DFT results

With GAM, we obtain for NaICl2 (#194) a conduction-band effective mass of 0.61 m_e.

Calculations on GaAlInB2N5 (#8) (-1.6% biaxial strain parallel to (001)) with r2SCAN+D3(BJ) yield a calculated direct gap Eg,dir of 2.391 eV.

With PET-MAD-S 1.6+D3(BJ) (machine-learned potential), we obtain for beta-lead dioxide (biaxially strained by +1.5% in the (110) plane, cell otherwise fixed) (remark: without LO-TO splitting) a highest optical phonon frequency at Γ of 617 1/cm. As measured, unstrained PbO2 (P42/mnm) has a highest zone-centre phonon of 653 cm⁻¹ (Raman).

With N12, we obtain for In6NP2As3 (#156) (-1% biaxial strain parallel to (0001)) a strain-induced change in total energy of 2.258 meV per atom and a mean in-plane normal stress in the tension-positive convention of -1.356 GPa.

Calculations on CdY2O4 (Cmcm) with HSE06 yield a calculated band-gap energy of 4.34 eV.

Calculations on KHI2 (#166) with optPBE-vdW yield a formation energy per atom of -0.93 eV/atom.

Calculations on In5Ga2P5As2 (#160) (biaxially strained by +1.5% in the (0001) plane, cell otherwise fixed) with PBEsol yield a lowest ω_opt(Γ) (< 0 if imaginary) of 29.94 1/cm.

With rVV10, we obtain for ZnAsS3 (#12) (+1% biaxial strain parallel to (001)) (remark: without LO-TO splitting) a highest optical phonon frequency at Γ of 376 1/cm.

With HSE06, we obtain for V2Al3 (#83) a V/N of 14.1 Å^3/atom.

With r2SCAN, we obtain for BaCaNi (P21/m) (+2% uniaxial strain along [100]) a strain-induced change in total energy of 0.440 meV per atom and a uniaxial stress (tension positive) of 0.202 GPa.

With r2SCAN, we obtain for Pt2GaSi (#123) a density of 13.85 g cm⁻³, a mean nearest-neighbour (NN) spacing of 2.622 Å, a lattice constant a of 3.014 Å, a c-axis lattice parameter of 6.444 Å and an average of the 13 shortest interatomic distances from the Pt site of 2.794 Å.

With r2SCAN, we obtain for HfTaF6 (#225) (remark: doubtful: a missing or small moment may come from starting with too little spin, or none) a density of 5.579 g cm⁻³, a mean nearest-neighbour (NN) spacing of 2.052 Å, a lattice constant a of 8.261 Å and an average of the 6 shortest interatomic distances from the Ta site of 2.083 Å.

With r2SCAN, we obtain for Pt3Rh (Pm-3m) (on the lattice of Mn3Rh) a mean nearest-neighbour (NN) spacing of 2.521 Å and an average of the 12 shortest interatomic distances from the Pt site of 2.521 Å.

With LDA, we obtain for GaTlF6 (#148) a formation energy per atom of -2.33 eV/atom.

Calculations on LaPt2Au (#123) with r2SCAN (remark: without LO-TO splitting) yield a highest optical phonon frequency at Γ of 156 1/cm.

Calculations on RhCu (#221) with r2SCAN yield an average DOS within approximately ±0.2 eV of the Fermi level of 0.771 states/eV per atom, a mean magnitude of the group velocity on the Fermi surface of 4.394 10⁵ m/s, a spin polarisation near the Fermi level of -63.84 % and a largest single-site spin moment (m_max) of 0.992 μB.

With PBEsol, we obtain for Mg2CdZnO4 (#8) (biaxially strained by +1% in the (001) plane, cell otherwise fixed) a static dielectric constant ε0 of 8.5.

With OFR2, we obtain for AgHg2AlTe4 (#121) a formation energy per atom of -0.27 eV/atom.

With SOGGA, we obtain for AgAu5In2 (#139) an average DOS within approximately ±0.2 eV of the Fermi level of 0.308 states/eV per atom.

With SevenNet-0 (machine-learned potential), we obtain for Y2TeSe3 (#115) a lowest ω_opt(Γ) (< 0 if imaginary) of 49.52 1/cm.

With PBEsol, we obtain for lithium peroxide (#189) (remark: without LO-TO splitting) a highest optical phonon frequency at Γ of 893 1/cm. Experiment gives LiO (P63/mmc) a highest zone-centre phonon of 790 cm⁻¹ (powder, Raman).

Calculations on MoRu2Ag (#123) with optB88-vdW (remark: doubtful: it includes the strain energy of another functional's geometry) yield a formation energy per atom of 0.33 eV/atom.

With HSE06, we obtain for Rb2CsKAg4S4 (#12) (+2% biaxial strain parallel to (100)) a calculated direct gap Eg,dir of 1.358 eV, a strain-induced change in total energy of 6.598 meV per atom and a mean in-plane normal stress in the tension-positive convention of 1.832 GPa.

With PBEsol, we obtain for YAsTe (#129) (at a pressure of 4.5 GPa) a lattice constant a of 3.956 Å, a c-axis lattice parameter of 8.741 Å, a density of 7.074 g cm⁻³, a mean nearest-neighbour (NN) spacing of 2.923 Å, a distance from arsenic to the closest atom in its first coordination shell of 2.797 Å and a longest As–X distance (X = first-shell neighbor) of 2.971 Å.

With evGW0@r2SCAN, we obtain for vacancy-ordered double perovskite cesium hexabromostannate a calculated band-gap energy of 3.98 eV.

Calculations on BaAg2SiTe2SSe (#8) with r2SCAN (remark: doubtful: the cell and its end members may not have kept one structure) yield an excess enthalpy over a mechanical mixture of Cm BaAg2SiS3Se and Cm BaAg2SiTe3Se of 13.43 meV per atom.

Calculations on Al4NP3 (#38) (at a pressure of 8 GPa) with PBEsol (remark: without LO-TO splitting) yield a highest optical phonon frequency at Γ of 612 1/cm.

With HSE06, we obtain for Mg3HgSe4 (#215) (+2.4% biaxial strain parallel to (111)) a calculated band-gap energy of 2.05 eV.

Calculations on NaFeS3 (#148) (+2% biaxial strain parallel to (0001)) with PBEsol yield a strain-induced change in total energy of 6.037 meV per atom and a mean in-plane normal stress in the tension-positive convention of 2.558 GPa.

Calculations on MgPb2SnTeS3 (#6) with PET-OMat-S (machine-learned potential) yield a V/N of 27.1 Å^3/atom.

Calculations on Ni2AuZn (#12) with PBEsol yield a V/N of 12.6 Å^3/atom.

Calculations on TaSn (I4/mmm) with HISS yield a V/N of 22.1 Å^3/atom.